Calculated properties

With r2SCAN meta-GGA, we obtain for the ordered Zr0.2Ti0.8Fe (110) surface (space group P4/mmm) (film thickness 6.3 Å) (remark: doubtful) a work function of 4.4 eV. With HSE06 hybrid DFT, we obtain for a Lu-for-Sc substitution in ScAgZn2 (space group Fm-3m) (1 out of 8) a density of states within about 0.4 eV of the Fermi level of 0.300 states/eV per atom. Calculations on Ir2Sb2TeS (space group P2_1) with MS2 (remark: doubtful) yield an electron effective mass of 0.87 electron masses. With SCAN, we obtain for monoclinic zirconium molybdate (space group C2/c) an onset of strong absorption (10 per μm) of 3.667 eV, a reflectance at 589 nm of 17.49 %, a refractive index at 589 nm of 2.438, an extinction coefficient at 589 nm of 0.000, a refractive index at 193 nm of 2.033 and an extinction coefficient at 193 nm of 1.237. Calculations on the (001) surface of Ir2Ni (space group Pnma) (3.9 Å film) with HISS (remark: doubtful: it includes the strain energy of another functional's geometry) yield a surface energy of 1.7 J/m². With DFT (PBEsol), we obtain for Ag2SiS3 (space group Cmc2_1) a bulk modulus of 64 GPa. With r2SCAN meta-GGA, we obtain for a Bi-for-Ta substitution in hexagonal ditantalum nitride (space group P-31m) (1 out of 18) a density of states within about 0.4 eV of the Fermi level of 0.382 states/eV per atom. Calculations on VPd2NiGe2 (space group P-4m2) with DFT (PBEsol) yield a lowest optical phonon at the zone centre (negative if imaginary) of 64.89 cm⁻¹. Calculations on the Zr4PtCu (100) surface (space group I422) (film thickness 10.0 Å) with DFT (PBEsol) yield a work function of 3.4 eV. With r2SCAN meta-GGA, we obtain for a Te-for-Sb substitution in LaZnSbS (space group R-3m) (1 out of 8) a lattice constant a of 4.643 Å, a lattice constant c of 34.90 Å, a mean distance from the doped site to its 4 nearest neighbours of 2.946 Å and a change in volume per atom of 0.547 %. With DFT-LDA, we obtain for K2Al2SeS3 (space group P1) (remark: doubtful: it includes the strain energy of another functional's geometry) a formation energy of -1.3 eV per atom. With HSE12s, we obtain for YCd15Se16 (space group Im-3m) a density of states within about 0.4 eV of the Fermi level of 0.062 states/eV per atom. Calculations on Nb8Au (space group I4/mmm) with PET-MAD-S 1.6 (machine-learned potential) yield a volume of 18 Å³ per atom. With r2SCAN meta-GGA, we obtain for GaAl2N2As (space group P3m1) a density of states within about 0.4 eV of the Fermi level of 0.104 states/eV per atom. Calculations on a neutral vacancy on the Ga sublattice (site 2 of 3) in Ga5AlP4Sb2 (space group Pmm2) (pure-element reservoirs, 48-atom supercell) with DFT (PBEsol) (remark: doubtful) yield a formation energy of 2.2 eV. Calculations on ordered ScTe0.75Se0.25 (space group Pm-3m) with r2SCAN meta-GGA yield a density of states within about 0.4 eV of the Fermi level of 0.777 states/eV per atom. Calculations on Mn substituting for Al in Ga2AlN3 (space group Cc) (1 in 6) with RS-DDH (remark: doubtful) yield a calculated widest gap near the Fermi level of 1.803 eV. Measurements on Ga2AlN3 (alloy, P63mc) find a band gap of 4.09 eV (film, photoluminescence peak). With HSE06 hybrid DFT, we obtain for TiCu3O4 (space group Cm) a density of states within about 0.2 eV of the Fermi level of 0.284 states/eV per atom. With vdW-DF-C09, we obtain for a Ga-for-Au substitution (4-fold site) in La2IrAu3Al4 (space group C222) (1 out of 9) (remark: doubtful: it includes the strain energy of another functional's geometry) a substitution energy of 0.4 eV. With r²SCAN+D3(BJ), we obtain for HfZrS4 (space group Cm) a mean distance from Zr to its 6 nearest neighbours of 2.560 Å and a mean distance from Hf to its 6 nearest neighbours of 2.537 Å. Calculations on a Ni-for-Cu substitution in Sr3Cu2Zn2As4 (space group P-3m1) (1 out of 6) with DFT (PBEsol) yield a substitution energy of 0.1 eV. Calculations on BaAu2GaSi (space group Cmme) with r²SCAN+rVV10 yield a density of states within about 0.4 eV of the Fermi level of 0.467 states/eV per atom. With DFT (PBEsol), we obtain for Pu2Pt2In (space group P4/mbm) (remark: not the ground state) a formation energy of -0.8 eV per atom. Calculations on La3Rh18Ga2Si10 (space group C2) (dopants far apart) with DFT (PBEsol) yield a density of states within about 0.4 eV of the Fermi level of 0.386 states/eV per atom and an interaction energy of the pair (negative for attraction) of 0.050 eV. With DFT (PBEsol), we obtain for a neutral Ni antisite on the Ir site in CuNiIrS4 (space group Imma) (pure-element reservoirs, 28-atom supercell) a formation energy of 0.2 eV. With r²SCAN+rVV10+SOC, we obtain for Sc4Ru3Co (space group I4/mmm) a density of states within about 0.4 eV of the Fermi level of 0.768 states/eV per atom. Calculations on NiCu (space group Pmma) with r2SCAN meta-GGA yield a lattice constant a of 4.088 Å, a lattice constant b of 2.471 Å, a lattice constant c of 4.326 Å, a density of 9.289 g/cm³, a mean distance to the nearest neighbour of 2.465 Å and a mean distance from Ni to its 12 nearest neighbours of 2.489 Å. Calculations on a S-for-C substitution (6-fold site) in Nb2VCN2 (space group P3m1) (1 out of 8) with GAM (remark: doubtful: it includes the strain energy of another functional's geometry) yield a substitution energy of 1.4 eV. Calculations on V2IrTe6 (space group C2/m) with DFT (PBEsol) yield a density of states within about 0.2 eV of the Fermi level of 0.619 states/eV per atom, a spin polarisation near the Fermi level of 44.61 %, a shear modulus (Hill average) of 43.79 GPa, a Young's modulus (Hill average) of 109.5 GPa, a largest spin moment on one atom of 1.493 μB and a Poisson's ratio (Hill average) of 0.250. With rVV10, we obtain for a neutral Cu interstitial in HfSn2Pt2S10 (space group P3m1) (45-atom cell) a calculated gap between filled and empty levels of 0.000 eV. With DFT (PBEsol), we obtain for the Ca5Ag4Zn (101) surface (space group P4/mmm) (film thickness 3.6 Å) a work function of 3.1 eV. Calculations on the (100) surface of CsK2OsO4 (space group I-4m2) (16.0 Å film) with HSE06 hybrid DFT yield a magnetic moment of 0.1 μB per atom.